A sheet of Mo3SSe2Te3 was studied in MACE-MPA-0 (machine-learned potential) (remark: doubtful: it includes the strain energy of another functional's geometry), where its ΔE_f equals -0.32 eV per atom.

SiO2 (space group C2/c, monoclinic) was studied in optB88-vdW, where its mean atomic volume equals 13.6 Å³ per atom. When it is measured, the volume is 17.22 Å³/atom (diffraction).

AuFeOSe (space group Cmme, orthorhombic) was studied in PBEsol, where its net magnetic moment μ equals 0.00 Bohr magnetons per atom.

the rubidium tantalum niobium oxide Rb2TaNbO6 (space group P4/mmm, tetragonal) was studied in r2SCAN+rVV10, where its calculated band gap equals 1.83 eV.